crystal & space group & case & method & remark & result & lab value \\
\hline
Ge2 O8 Sn1 Ti1 & Cmmm & - & PBE & doubtful: it includes the strain energy of another functional's geometry & heat of formation -1.91 eV atom⁻¹ & - \\
double perovskite MoCoBa₂O₆ & - & at 5 GPa & PBEsol+U & - & electronic density of states near the Fermi level (within about 0.2 eV) 0.436 states/eV per atom; DOS spin polarization near E$_F$ -100 %; largest atomic spin magnetic moment 2.726 μB & MoCoBa2O6 (Fm-3m) at ambient pressure: ordered moment 2 μB (for Co, 4 K, neutron diffraction) \\
ordered Hf$_{0.25}$Zr$_{0.25}$Ti$_{0.5}$O$_2$ & P2 & +1.5% uniaxial strain along [010] & PBEsol & - & cell volume per atom 11.3 Å³ per atom & - \\
Mg4 O6 Sn1 Zn1 & P2/m & at 4 GPa & PBEsol+D3(BJ) & - & hole conductivity effective mass (directional harmonic mean) 1.616 mₑ & - \\
SbTaCl8 & P2 & - & PBE+D3(BJ) & - & heat of formation -1.24 eV atom⁻¹ & - \\
ordered In$_{0.4}$Ga$_{0.6}$P & C2 & - & PBEsol & - & hole conductivity effective mass (directional harmonic mean) 0.178 mₑ & - \\
Ag1 As1 Hg1 S3 & Cc & -1.6% biaxial strain in the (010) plane & r2SCAN & - & cell volume per atom 22.3 Å³ per atom & unstrained Ag1 As1 Hg1 S3 (Cc): volume 21.86 Å³/atom (diffraction) \\
CoNiSnSi & P4mm & -1.5% biaxial strain in the (001) plane & LDA & - & ε$_{zz}$ (z normal to the (001) plane) 2.571 % & - \\
Hf1 O4 Si1 & P$\bar{4}$m2 & on the lattice of HfTiO4 & PBE & without LO-TO splitting & highest Γ-point phonon frequency 691 1/cm & unstrained Hf1 O4 Si1 (I41/amd): highest zone-centre phonon 1022 cm⁻¹ (powder, Raman spectroscopy) \\
Lu1 O7 Si2 Y1 & C2 & +2% uniaxial strain along [001] & LDA & - & calculated E$_g$ 4.73 eV & - \\
cubic BaTiO$_3$ & Pm$\bar{3}$m & +1.8% shear strain between [001] and [110] & MS2 & doubtful: the result may have an error that comes from the set-up or the analysis & CBM effective mass 0.63 mₑ & BaTiO3 (P4mm): electron mass 6.5 m_e (n-type) \\
C2 Cu1 In1 O6 & R$\bar{3}$ & - & PBEsol & - & lowest optical phonon frequency at Γ (imaginary shown as negative) 89.03 1/cm & - \\
γ-TiH & P4$_2$/mmc & - & PBEsol & - & electronic density of states near the Fermi level (within about 0.2 eV) 0.576 states/eV per atom; average v$_F$ 2.476 10⁵ m/s & - \\
Ge1 Mg2 O6 Ti1 & R3 & +0.8% uniaxial strain along [0001] & rigid-ion Morse (force field) & - & ΔE vs. the undeformed cell 0.510 meV per atom; σ (uniaxial, tension positive) 2.001 GPa & - \\
Co3 Ni1 Ru1 Si10 & Cm & at 8 GPa & r2SCAN & - & ρ$_{calc}$ 5.452 g/cm3; ΔV/V$_0$ -3.819 % & - \\
ordered Sc$_{0.5}$In$_{0.25}$Al$_{0.25}$N & C2/m & +4.5% shear strain between [010] and [100] & PET-OMat-S (machine-learned potential) & - & ΔE vs. the undeformed cell 5.671 meV per atom; shear stress component 3.661 GPa & - \\
ZnSnO3 & Pnma & - & B3LYP & - & calculated smallest direct gap 3.363 eV & ZnSnO3 (R-3): band gap 3.7 eV (powder, optical absorption) \\
Ge5 Si9 & R3m & -3% biaxial strain in the (10-10) plane & Tersoff (force field) & - & cell volume per atom 20.0 Å³ per atom & - \\
pyrargyrite (Ag$_3$SbS$_3$) & - & -2.4% biaxial strain in the (0001) plane & PBEsol & - & ε$_{zz}$ (z normal to the (0001) plane) 4.143 % & - \\
C2 Hf1 Si1 & P3m1 & -1.5% biaxial strain in the (0001) plane & PBE & doubtful & CBM effective mass 0.64 mₑ & - \\
ordered SrZr$_{0.5}$Ti$_{0.5}$O$_3$ & Fm$\bar{3}$m & +2% uniaxial strain along [111] & rigid-ion Morse (force field) & - & ΔE vs. the undeformed cell 3.830 meV per atom; σ (uniaxial, tension positive) 4.671 GPa & - \\
rock-salt RbCl & Fm-3m & - & LDA & - & static relative permittivity 4.8 & static permittivity 4.91 (298 K, at 5 kHz) \\
InAlAsSb & R3m & - & PET-OMAD-S (machine-learned potential) & - & cell volume per atom 28.6 Å³ per atom & - \\
C1 Si1 Ta1 Zr1 & R3m & - & AM05 & - & electronic density of states near the Fermi level (within about 0.2 eV) 0.638 states/eV per atom; average v$_F$ 4.087 10⁵ m/s & - \\
Cu2TlGaS4 & I-4 & - & SevenNet-l3i5 (machine-learned potential) & - & lowest optical phonon frequency at Γ (imaginary shown as negative) 64.78 1/cm & - \\
Mo1 Ta2 & P$\bar{3}$m1 & on the lattice of W2Mo & PBEsol & - & avg. NN distance r$_{NN}$ 2.712 Å; average Ta-site bond length (8 nearest neighbors) 2.733 Å & - \\
Al1 Bi2 O6 Sc1 & R3 & +1% biaxial strain in the (0001) plane & SCAN & doubtful & hole conductivity effective mass (directional harmonic mean) 2.206 mₑ & - \\
Ba3SrTa2O9 & P-3m1 & +2% biaxial strain in the (11-20) plane & HSE06@PBE & - & calculated E$_g$ 5.15 eV & - \\
Cd2 O6 Sn1 Ti1 & R3 & - & PET-OMAD-S (machine-learned potential) & - & cell volume per atom 12.4 Å³ per atom & - \\
cubic SrTiO3 & Pm-3m & +4.5% biaxial strain in the (001) plane & LDA & - & ΔE vs. the undeformed cell 54.56 meV per atom; mean in-plane stress σ$_∥$ (positive = tensile) 15.38 GPa & - \\
O2 Ti1 & P3$_2$21 & - & Buckingham (force field) & - & G$_{Hill}$ 10.13 GPa; Hill Young's modulus E$_H$ 29.08 GPa; polycrystalline Poisson's ratio ν (Hill average) 0.436; v$_L$ (polycrystal) 6.564 km/s; transverse elastic wave velocity in the polycrystal 2.215 km/s; Debye characteristic temperature from elastic data 270.1 K & O2 Ti1 (P42/mnm): Young's modulus 285.1 GPa (Hill average of measured elastic constants); O2 Ti1 (phase not stated): shear modulus 111 GPa; O2 Ti1 (rutile, P42/mnm): Poisson's ratio 0.277 (single crystal, 298 K, Hill average from single-crystal constants, ultrasonic pulse), longitudinal speed of sound 9.262 km/s (single crystal, 298 K, Hill average from single-crystal constants, ultrasonic pulse), transverse speed of sound 5.15 km/s (polycrystal), Debye temperature 758 K \\
Fe1 Ni4 Pt2 & R$\bar{3}$m & -0.8% biaxial strain in the (0001) plane & PBE & - & cell volume per atom 12.6 Å³ per atom & - \\